Calculated properties

In experiments on CdF3Rb (Pm-3m), a = 4.398 Å (cubic perovskite, x-ray diffraction). With r2SCAN meta-GGA, we obtain for cubic perovskite CdF3Rb a unit cell dimension a of 4.428 Å.
Calculations on S substituting for N (next to 1 Hf and 5 Zr) in HfN2Zr3 (space group Amm2, #38) (1 in 8) with r2SCAN meta-GGA yield a unit cell dimension a of 3.330 Å, a unit-cell edge length b of 7.744 Å, a c of 7.685 Å, an average bond length at the dopant site (6 nearest neighbors) of 2.432 Å and a per-atom volume change ΔV/V0 of 3.581 %.
Calculations on Ge substituting for P in HfO8P2Sr (space group C2/m, #12) (1 in 6) with HSE06 hybrid DFT yield a unit cell dimension a of 8.556 Å, a unit-cell edge length b of 5.383 Å, a c of 7.483 Å, an average bond length at the dopant site (4 nearest neighbors) of 1.747 Å and a per-atom volume change ΔV/V0 of 1.994 %.
Experimentally, KLi2As (Pmmn) has a = 4.458, b = 6.715, c = 6.27 Å (on the paper's own axes). Calculations on KLi2As (space group Pmmn) with HSE06 hybrid DFT yield a unit cell dimension a of 4.436 Å, a unit-cell edge length b of 6.682 Å, a c of 6.284 Å, a mass density of 2.281 g/cm^3, a mean distance to the closest neighbouring atom of 2.791 Å and a shortest interatomic distance d_min of 2.595 Å.
Calculations on As3Mg2PSi2 (space group P1, #1) with HSE06 hybrid DFT yield a unit cell dimension a of 5.841 Å, a unit-cell edge length b of 5.880 Å, a c of 6.682 Å, a mass density of 3.306 g/cm^3, a mean distance to the closest neighbouring atom of 2.366 Å and an average distance between Si and its 4 nearest neighbours of 2.328 Å.
Calculations on Ga2InSe2Te (space group P3m1, #156) with r2SCAN+D3(BJ) yield a unit cell dimension a of 3.954 Å and a c of 24.91 Å.
Calculations on Cu substituting for Ni (6-fold site) in Sr2CaNi7B2 (space group C2/m) (1 in 21) with r2SCAN meta-GGA yield a unit cell dimension a of 8.989 Å, a unit-cell edge length b of 5.188 Å, a c of 7.836 Å, an average bond length at the dopant site (6 nearest neighbors) of 2.712 Å and a per-atom volume change ΔV/V0 of 0.532 %.
When O2Pt (Pnnm) is measured, a = 4.484, b = 4.539, c = 3.136 Å (experimental value quoted from Range et al. 1987, on the paper's own axes). With r2SCAN meta-GGA, we obtain for beta-O2Pt (space group Pnnm, #58) a unit cell dimension a of 4.512 Å, a unit-cell edge length b of 4.547 Å and a c of 3.157 Å.
Calculations on B substituting for In in chalcopyrite CuInS2 (space group I-42d) (1 in 8) with r2SCAN meta-GGA yield a unit cell dimension a of 5.448 Å, a c of 10.91 Å, an average bond length at the dopant site (4 nearest neighbors) of 1.991 Å and a per-atom volume change ΔV/V0 of -4.585 %.
With r2SCAN meta-GGA, we obtain for Na substituting for Sr (10-fold site) in Sr3TiO5 (space group I4/mcm) (1 in 12) a unit cell dimension a of 6.899 Å, a c of 11.44 Å, an average bond length at the dopant site (10 nearest neighbors) of 2.974 Å and a per-atom volume change ΔV/V0 of -0.062 %.
With r2SCAN meta-GGA, we obtain for LaYBi2 (space group R-3m) a unit cell dimension a of 4.595 Å and a c of 22.45 Å.
With r2SCAN meta-GGA, we obtain for Na2PtTe2 (space group Cmc21) a unit cell dimension a of 3.940 Å, a unit-cell edge length b of 11.50 Å and a c of 12.13 Å.
Calculations on CdS5Se3Zn7 (space group P3m1, #156) with r2SCAN meta-GGA yield a unit cell dimension a of 3.920 Å and a c of 25.76 Å.
Calculations on Lu substituting for Ti in 1T-Se2Ti (25% Lu) with r2SCAN+D3(BJ) yield a unit cell dimension a of 3.647 Å, a c of 5.961 Å, an average bond length at the dopant site (6 nearest neighbors) of 2.706 Å and a per-atom volume change ΔV/V0 of 5.046 %.
Calculations on BiN2STi4 (space group P-6m2, #187) with r2SCAN meta-GGA yield a unit cell dimension a of 3.249 Å and a c of 12.03 Å.
Experiment gives CoSnF6 (R-3) a = 5.21 Å (powder, uncertain last digit). With DFT (PBEsol), we obtain for CoSnF6 (space group R-3) a unit cell dimension a of 5.231 Å, a c of 13.77 Å, a mass density of 4.452 g/cm^3, a mean distance to the closest neighbouring atom of 1.992 Å and a shortest interatomic distance d_min of 1.989 Å.
Calculations on Au4CuSi3Sr2 (space group P-4m2, #115) with r2SCAN meta-GGA yield a unit cell dimension a of 4.422 Å and a c of 10.15 Å.
With HSE06 hybrid DFT, we obtain for As substituting for O (site 2 of 2) in beta-BeH2O2 (1 in 16) a unit cell dimension a of 4.946 Å, a unit-cell edge length b of 4.685 Å, a c of 7.268 Å, an average distance from the impurity site to its closest neighbour of 1.503 Å and a per-atom volume change ΔV/V0 of 14.45 %.
With DFT (PBEsol), we obtain for KSb2Se4 (space group P-1) a unit cell dimension a of 6.289 Å, a unit-cell edge length b of 7.055 Å and a c of 9.386 Å.
Calculations on La substituting for Eu in EuAg5 (space group P6/mmm) (1 in 6) with DFT (PBEsol) yield a unit cell dimension a of 5.550 Å, a c of 4.581 Å, an average bond length at the dopant site (18 nearest neighbors) of 3.465 Å and a per-atom volume change ΔV/V0 of 0.047 %.
Calculations on Pt5W (space group R32, #155) with r2SCAN meta-GGA yield a unit cell dimension a of 4.815 Å and a c of 13.66 Å.
Calculations on Zn substituting for Ca in CaGeO3 perovskite (space group Pnma) (25% Zn) with HSE06 hybrid DFT yield a unit cell dimension a of 5.218 Å, a unit-cell edge length b of 7.456 Å, a c of 5.185 Å, an average bond length at the dopant site (8 nearest neighbors) of 2.397 Å and a per-atom volume change ΔV/V0 of -2.355 %.
Calculations on Zr substituting for Ti in Ti2W5 (space group Fmmm, #69) (12.5% Zr) with r2SCAN meta-GGA yield a unit cell dimension a of 3.180 Å, a unit-cell edge length b of 4.520 Å, a c of 31.52 Å, an average bond length at the dopant site (8 nearest neighbors) of 2.789 Å and a per-atom volume change ΔV/V0 of 0.998 %.
Calculations on Sn substituting for Al in Al4NiZn (space group Fddd, #70) (1 in 16) with r2SCAN meta-GGA yield a unit cell dimension a of 8.255 Å, a unit-cell edge length b of 8.257 Å, a c of 11.48 Å, an average bond length at the dopant site (10 nearest neighbors) of 2.805 Å and a per-atom volume change ΔV/V0 of 1.907 %.